- Cd (I4/mmm): DFT (r2SCAN) cell length a 3.905 angstrom, cell length c 2.917 angstrom, ρ$_{calc}$ 8.391 g/cm3, mean nearest-neighbour (NN) spacing 2.917 angstrom, smallest interatomic separation 2.917 angstrom; vs lab value: Cd (distorted hcp, P63/mmc): density = 8.64 g/cm³
- MnPS$_3$ (C2/m), nanosheet, 1 layer: DFT (LDA) (remark: not the ground state) E$_{vac}$ − E$_F$ 5.3 eV; vs lab value: MnPS3 (layered MPS3 structure, C2/m): work function = 5.45 eV (few layers, 13 layers, (001) face, ARPES secondary electron cutoff)